GGA-PBEsol run on Mo-Fe compound Mo₂Fe, (001) slab, about 13 Å thick ({110} on the underlying cubic axes) finished: net magnetization = 0.72 μB/atom
LDA run on L10 NiCo finished: net magnetization = 1.10 μB/atom [experiment: Co0.5Ni0.5 (alloy, fcc, Fm-3m): saturation moment per atom = 1.173 μB (298 K)]
GGA-PBEsol run on KMnFeAs2 in Cmme, (110) surface, 9.7 Å film finished: net magnetization = 0.69 μB/atom
GGA-PBE run on (110) orthorhombic VCrO₄ surface, 9.2 Å film finished: net magnetization = 0.50 μB/atom
HSE run on KRb3Ni2O4 in Amm2 finished: net magnetization = 0.40 μB/atom
GGA-PBE run on Mo3Fe2CoB3 in Amm2 finished: net magnetization = 0.31 μB/atom
vdW-DF-C09 run on Ni-Mn-Ga compound Ni₂MnGa in I4/mmm, (100) slab, 3.7 Å film finished: net magnetization = 1.11 μB/atom
GGA-PBEsol run on (112̄0) Cr₃Te₂Se surface in P6̄m2, 3.8 Å film finished: net magnetization = 1.97 μB/atom
r²SCAN run on WTiCN in P3m1 finished: net magnetization = 0.24 μB/atom
r²SCAN run on titanium tantalum oxide (TiTaO₄) in I4₁md finished: net magnetization = 0.17 μB/atom
revPBE run on Ti-Co-Mn compound TiCo₂Mn in Fm3̄m, (110) slab, 8.0 Å film (remark: doubtful) finished: net magnetization = 1.03 μB/atom
GGA-PBE run on VSe2 in P-3m1, sheet, 1 layer (remark: doubtful) finished: net magnetization = 0.16 μB/atom
GGA-PBEsol run on hcp Ni in P63/mmc, (10-10) surface, 8.5 Å film finished: net magnetization = 0.67 μB/atom
r²SCAN run on TiCo in Pm-3m, (110) surface, 6.2 Å film (remark: doubtful) finished: net magnetization = 0.10 μB/atom
WC run on cobalt carbide (Co₂C) in Pnnm, (100) slab, 4.3 Å film finished: net magnetization = 0.48 μB/atom
r²SCAN+rVV10 run on lanthanum manganese silicide (LaMnSi₂) in Cmcm finished: net magnetization = 0.50 μB/atom [experiment: saturation moment per atom = 0.45 μB (powder, 4.2 K, magnetisation extrapolated to infinite field)]